ordered Zr0.5Ti0.5C (Pmmn) by PET-OMat-S (machine-learned potential) => formation enthalpy -0.83 eV per atom
Ti2NiSi (I-4m2), in the Mn2NiSi lattice by revTPSS => total magnetic moment per atom 0.00 μB per atom
Sn3Ge8C (Pm) by PBE+D3(BJ) (remark: doubtful: it includes the strain energy of another functional's geometry) => formation enthalpy 0.25 eV per atom
InAlBi2 (P-4m2), +2.4% biaxial strain in the (001) plane by PBE => volume per atom 37.4 Å^3/atom
LiBaAs (P-6m2), -2.4% isotropic strain within the (0001) plane by PBE => a-axis lattice constant 4.441 Å, length of lattice vector c 4.656 Å, ρ 4.578 g/cm³, nearest-neighbor distance averaged over all atoms 2.864 Å, minimum first-shell distance around Ba 3.463 Å, maximum distance from Ba to its first-shell neighbors 3.463 Å
SnPbS2 (Fd-3m) by PBE => volume per atom 26.6 Å^3/atom
ordered Sn0.5Si0.5O2 (Cmmm), -0.5% uniaxial strain parallel to [100] by LDA => volume per atom 9.7 Å^3/atom
Bi3As5O12 (P1) by HSE06@PBE => calculated E_gap 3.72 eV
Ba3Cr2O8 (R-3m) by SevenNet-l3i5 (machine-learned potential) => volume per atom 16.4 Å^3/atom; vs experiment: volume = 15.68 Å³/atom (296 K, diffraction)
Ag2InN2I (I-4m2), biaxially strained by +1.5% in the (001) plane, cell otherwise fixed by vdW-DF-C09 => calculated E_gap 0.00 eV
HfNb2CN2 (P3m1), +2% isotropic strain within the (11-20) plane by r²SCAN => out-of-plane strain ε⊥ for the (11-20) orientation -1.530 %
BP (P-6m2) by GFN1-xTB (tight binding) => volume per atom 11.0 Å^3/atom; vs experiment: BP (F-43m): volume = 11.77 Å³/atom (diffraction)
NiAs-type chromium monotelluride (P63/mmc), alternating spin-up and spin-down (10-10) planes by PBE => volume per atom 22.6 Å^3/atom; vs experiment: CrTe (P63/mmc): volume = 21.31 Å³/atom (diffraction)
NaGdSi2O6 (P-1) by PBE+U => total magnetic moment per atom 0.70 μB per atom
NbSiC2 (P3m1), biaxially strained by +2% in the (0001) plane, cell otherwise fixed by PBE => nearest-neighbor distance averaged over all atoms 1.990 Å, minimum first-shell distance around C 1.921 Å, maximum distance from C to its first-shell neighbors 2.169 Å
AgIn3As2Se2 (P-4m2) by PBEsol => volume per atom 27.8 Å^3/atom
cubic perovskite BaRuO3 (Pm-3m), -1% uniaxial strain along [111] by SevenNet-0 (machine-learned potential) => ΔE vs. the undeformed cell 0.761 meV atom⁻¹, uniaxial stress σ (positive in tension) -1.790 GPa
aluminum nitride (AlN) by LDA => volume per atom 10.2 Å^3/atom; vs experiment: volume = 10.43 Å³/atom (diffraction)
TaFeGe (P-62m), alternating spin-up and spin-down (0001) planes by PBEsol => total magnetic moment per atom 0.00 μB per atom
ordered InTe0.5Se0.5 (R3m) by r2SCAN+D3(BJ) => calculated minimum direct band gap 0.582 eV
orthorhombic NiGe (Pnma) by RPBE+SOC => DOS within ~0.2 eV of EF 0.296 states/eV per atom
Y6ScGaN8 (C2/m), uniaxial ε_[010] = +3%, ε⊥ = 0 by PBEsol => calculated E_gap 0.27 eV
NaInSe2 (R-3m), +2.4% uniaxial strain along [1-100], other dimensions held by HSE06@PBE => calculated minimum direct band gap 1.924 eV
HfPtZr2Te8, free-standing 2D crystal by PBEsol => DOS within ~0.2 eV of EF 0.341 states/eV per atom
MnFePdNi5 (Amm2), -1.2% uniaxial strain along [010] by MACE-MPA-0 (machine-learned potential) => ΔE vs. the undeformed cell 0.859 meV atom⁻¹, uniaxial stress σ (positive in tension) -1.880 GPa
Cu2GaAlO4 (P2/m), in the Cu2InAlO4 lattice by mBJ => calculated minimum direct band gap 1.401 eV
YScN2 (P4/mmm) by r²SCAN (remark: without LO-TO splitting) => highest phonon wavenumber at q = 0 (without LO–TO splitting) 538 1/cm
gray As (R-3m) by PW91 => maximum phonon frequency at Γ (simulation cell) 253.9 1/cm
In3B2P3Sb2 (R3m), pressurized to 4 GPa by PBE => a-axis lattice constant 3.567 Å, length of lattice vector c 57.70 Å, ρ 5.505 g/cm³, nearest-neighbor distance averaged over all atoms 2.324 Å, mean distance between the In site and its first-shell neighbors 2.783 Å
monoclinic tungsten diphosphide, -2.25% uniaxial strain parallel to [100] by PET-OMat-S (machine-learned potential) => volume per atom 14.7 Å^3/atom; vs experiment: unstrained WP2 (C2/m): volume = 14.60 Å³/atom (diffraction)
stannite CZTSe, biaxially strained by +4.5% in the (001) plane, cell otherwise fixed by PBE => nearest-neighbor distance averaged over all atoms 2.540 Å, minimum first-shell distance around Zn 2.592 Å, maximum distance from Zn to its first-shell neighbors 2.592 Å
Co6TiSiGe5 (P6mm) by PBEsol => a-axis lattice constant 4.924 Å, length of lattice vector c 7.618 Å, ρ 8.230 g/cm³, nearest-neighbor distance averaged over all atoms 2.407 Å